First-principles data

Compound; Space group; experimental value; Theory; V/N [Å^3/atom]
RhCuAs; F-43m, cubic; -; AM05; 15
geikielite (MgTiO3); R-3; volume 10.25 Å³/atom (diffraction); MS0; 10